1. CuI (Pnma): HSE06+D3 average volume per atom 26 Å3/atom [experiment: CuI (F-43m): volume = 29.08 Å³/atom (diffraction)]